crystal & symmetry & system & functional & result & expt. \\
\hline
TiTa$_2$N$_3$ & P$\bar{6}$m2 & - & MACE-MPA-0 (machine-learned potential) & V/N 10.5 Å³ per atom & - \\
ZnSiN$_2$ & P3m1 & biaxially strained by +1% in the (0001) plane & PBEsol+U & conduction-band effective mass 0.26 m₀ & - \\
LaCu$_2$ & P6/mmm & - & WC & V/N 19.9 Å³ per atom & volume 20.76 Å³/atom (diffraction) \\
ZrMoC2 & P-6m2 & - & r2SCAN meta-GGA & room-temperature resistivity 31.4 μΩ·cm & - \\